First-principles data

[HSE06@PBE] layered α-LiAlO2, neutral fluorine at an interstitial site (F_i), 28-atom cell: computed maximum gap around the Fermi energy = 5.069 eV, computed highest occupied to lowest unoccupied eigenvalue gap = 3.338 eV, total magnetization of the cell = 1 μB, largest local spin magnetic moment μ_spin = 0.320 μB
[DFT-PBEsol] diamond cubic Si in Fd-3m: computed maximum gap around the Fermi energy = 0.457 eV, computed highest occupied to lowest unoccupied eigenvalue gap = 0.457 eV; vs observed: band gap 1.11 eV (cubic)
[DFT-r2SCAN] Ag1 I1 O3 in No. 173, tungsten replacing iodine (W_I), 25% W (remark: doubtful): computed maximum gap around the Fermi energy = 1.546 eV; vs observed: undoped Ag1 I1 O3 (Pca21): band gap 3.4 eV (approximate value)
[DFT-HSE06] GeSi2N4 in P21/m: computed maximum gap around the Fermi energy = 5.275 eV, computed highest occupied to lowest unoccupied eigenvalue gap = 5.275 eV
[DFT (LDA)] ZnS in Cm: computed maximum gap around the Fermi energy = 2.254 eV, computed highest occupied to lowest unoccupied eigenvalue gap = 2.254 eV; vs observed: ZnS (phase not stated): band gap 3.54 eV (298 K)
[DFT-PBE] Si3Ge3N8 in Pm, Bi substituting for Ge (site 1 of 3), 1 in 6: computed maximum gap around the Fermi energy = 1.196 eV, computed highest occupied to lowest unoccupied eigenvalue gap = 0.000 eV
[HSE03] In3GaO6 in R3, neutral Ga-on-In antisite (site 1 of 3), 40-atom cell: computed maximum gap around the Fermi energy = 2.707 eV, computed highest occupied to lowest unoccupied eigenvalue gap = 2.707 eV
[DFT-HSE06] Sc2InAl3N6 in Amm2, neutral Sc vacancy (site 1 of 2), 24-atom cell (remark: doubtful: the moment doesn't fit the electron count, so bands are partly filled on this k-mesh): computed maximum gap around the Fermi energy = 1.848 eV, computed highest occupied to lowest unoccupied eigenvalue gap = 0.000 eV, total magnetization of the cell = 1.499 μB, largest local spin magnetic moment μ_spin = 0.506 μB
[DFT (LDA)] Bi2Sb2SeTe5, sheet: computed maximum gap around the Fermi energy = 0.693 eV, computed highest occupied to lowest unoccupied eigenvalue gap = 0.693 eV
[DFT-PBE] Cr1 Cu1 S2 in No. 160: computed maximum gap around the Fermi energy = 0.223 eV, computed highest occupied to lowest unoccupied eigenvalue gap = 0.223 eV; vs observed: Cr1 Cu1 S2 (R3m): band gap 0.83 eV (nanostructure, UV-vis-NIR absorption)
[LAK] rocksalt CaSe: computed maximum gap around the Fermi energy = 2.790 eV, computed highest occupied to lowest unoccupied eigenvalue gap = 2.790 eV; vs observed: band gap 3.85 eV (NaCl type, single crystal, 2 K, indirect, X conduction band to Γ valence band)
[DFT-PBEsol] As1 Ga2 In1 P2 in No. 44, selenium replacing arsenic (Se_As), 1 in 5: computed maximum gap around the Fermi energy = 0.607 eV, computed highest occupied to lowest unoccupied eigenvalue gap = 0.000 eV
[DFT (LDA)] Se2 Sn1, two-dimensional (2D) nanosheet: computed maximum gap around the Fermi energy = 0.659 eV, computed highest occupied to lowest unoccupied eigenvalue gap = 0.659 eV
[DFT (LDA)] O6 Pb1 Sc2 Sn1 in No. 146, neutral missing scandium atom (v_Sc) (site 1 of 2), 30-atom cell: computed maximum gap around the Fermi energy = 1.051 eV, computed highest occupied to lowest unoccupied eigenvalue gap = 0.000 eV
[DFT-PBEsol] Hg1 S1 Se1 Zn1 in No. 160, neutral missing selenium atom (v_Se), 28-atom cell: computed maximum gap around the Fermi energy = 0.734 eV, computed highest occupied to lowest unoccupied eigenvalue gap = 0.734 eV
[DFT (LDA)] In2GaAl3N6 in P3m1, Ge substituting for Al (site 2 of 3), 1 in 9: computed maximum gap around the Fermi energy = 0.457 eV, computed highest occupied to lowest unoccupied eigenvalue gap = 0.000 eV
[DFT-PBE] ordered Mg0.5Zn0.5Se in No. 156, phosphorus replacing selenium (P_Se) (site 2 of 6), 1 in 18 (remark: doubtful: the moment doesn't fit the electron count, so bands are partly filled on this k-mesh): computed maximum gap around the Fermi energy = 1.329 eV, computed highest occupied to lowest unoccupied eigenvalue gap = 0.000 eV
[DFT-HSE06] Br1 Cl3 Cs2 Rb2 in No. 25, neutral missing cesium atom (v_Cs) (site 2 of 2), under +0.8% of biaxial strain in the (100) plane ({110} on the underlying tetragonal axes), 32-atom cell: computed maximum gap around the Fermi energy = 5.496 eV, computed highest occupied to lowest unoccupied eigenvalue gap = 0.201 eV, total magnetization of the cell = 1 μB, largest local spin magnetic moment μ_spin = 0.113 μB
[HSE03] Cd2 Mg2 Te5 Zn1 in No. 8, neutral missing cadmium atom (v_Cd) (site 1 of 2), 30-atom cell: computed maximum gap around the Fermi energy = 1.653 eV, total magnetization of the cell = 2 μB, largest local spin magnetic moment μ_spin = 0.323 μB
[DFT-HSE06] Mo3 S4 Te2, neutral missing molybdenum atom (v_Mo) (next to 3 S and 3 Te) in a sheet, 27-atom cell: computed maximum gap around the Fermi energy = 0.677 eV, computed highest occupied to lowest unoccupied eigenvalue gap = 0.424 eV
[DFT-HSE06] Ag3 I2 Na3 O2 in No. 115, neutral native oxygen interstitial (O_i), 30-atom cell: computed maximum gap around the Fermi energy = 1.637 eV, computed highest occupied to lowest unoccupied eigenvalue gap = 1.637 eV
[DFT-PBEsol] ordered AlP0.25As0.75 in No. 25, carbon replacing phosphorus (C_P), under -2.4% of biaxial strain in the (001) plane, 1 in 4: computed maximum gap around the Fermi energy = 0.876 eV, computed highest occupied to lowest unoccupied eigenvalue gap = 0.000 eV
[HSEsol] matlockite-type BaFCl, neutral hydrogen at an interstitial site (H_i), 24-atom cell: computed maximum gap around the Fermi energy = 3.265 eV, computed highest occupied to lowest unoccupied eigenvalue gap = 3.265 eV, total magnetization of the cell = 1 μB, largest local spin magnetic moment μ_spin = 0.683 μB
[DFT-r2SCAN] Zn2HfSnO6 in R3, rhombohedral, B substituting for Zn (site 1 of 2), on 1 of 8 sublattice sites: computed maximum gap around the Fermi energy = 2.901 eV, computed highest occupied to lowest unoccupied eigenvalue gap = 0.000 eV